Formula  Space group  System  Functional  Theoretical band gap [eV]  experimental value
Hf3Ga3AlTl5  F222, orthorhombic  -  LDA  0.00  -
Ta2Au  P4/nmm, tetragonal  -  HSE06  0.00  -
La5PtZn4  P4/mmm, tetragonal  (1 0 1) face, t_film = 14.5 Å  PBEsol  0.00  -
Sr4Ag  I4/m, tetragonal  (1 0 1) face, t_film = 11.2 Å  HSE06  0.00  -
Y3ZnN  Cmcm  (100) surface, 7.0 Å film  HSE06  0.00  -
Ca2NbN3  C2/c, monoclinic  -  r2SCAN  1.44  -
YTaO4  I41md  -  sX-LDA  4.51  YTaO4 (phase not stated): optical gap = 5.0 eV (luminescence excitation spectrum)
Zr3SSe5  P31m, trigonal  2D form, thickness of 2 layers  r2SCAN+D3(BJ)  0.86  -
La8Al2Ge  C2/m, monoclinic  -  HISS  0.00  -
Pd2AgSb  Fm-3m, cubic  (1 1 0) face, t_film = 9.1 Å  HSE06  0.00  -
AlSI  Pmn2_1, orthorhombic  -  DD-PBE0  2.89  -
Zr5NbAu2  P-4m2, tetragonal  -  optB88-vdW  0.00  -
LuCd  -  (110) film, about 13 Å thick, with Hg for the outermost Cd  HISS+SOC  0.00  -
V5Si  Cmmm  (100) surface, 8.1 Å film  HSE06  0.00  -
PtI2Br  C2/c, monoclinic  -  r2SCAN  0.35  -
Ca3Sn  P6_3/mmc, hexagonal  -  HSE06  0.00  -
Ta5VFeIr  Pmm2, orthorhombic  -  PBEsol  0.00  -
Sn2O3  R-3, rhombohedral  -  HSE06  3.17  -
Ti2PdN  R-3m, rhombohedral  -  PBEsol  0.00  -
MnVSb2O8  Cmmm, orthorhombic  -  PBEsol+DMFT  0.65  -
SnGe4Se2Te3  R3m, rhombohedral  (11-20) face, t_film = 8.3 Å  MS-PBEl  0.59  -
Hf2ZrPd4Si4  Immm, orthorhombic  -  HISS  0.00  -
AgSeO3  P2_1/m, monoclinic  2D form, layer number N = 1  HSE03  0.00  -
C40 TaSi2  P6422  (11-20) surface, 10.3 Å film  HSE06  0.00  bulk TaSi2 (P6422): band gap = 0 eV (a metal, no gap)
Ag2SiSe3  Cmc2_1, orthorhombic  -  r2SCAN  0.96  -
Li4ZnN2  C2/m, monoclinic  -  HSE06  2.08  -
Zr3TiCo2Ni2Ge4  Pm, monoclinic  -  HSE06  0.00  -
Ni8Sn2Sb  Immm  (001) surface, 5.5 Å film  r2SCAN+rVV10  0.00  -
Hf2Ga2Al  Fdd2, orthorhombic  (1 0 0) face, t_film = 11.6 Å  HSE06  0.00  -
In4AlP3Sb2  I-4m2  (100) surface, 6.4 Å film  r2SCAN+D3(BJ)-ATM  0.23  -
Mg2ZrIr3  Cmmm  -  PBEsol  0.00  -
Li2TlCl3  -  thin (010)-oriented layer, film thickness ~8 Å, plane indexed on the ordered lattice  LDA  3.09  -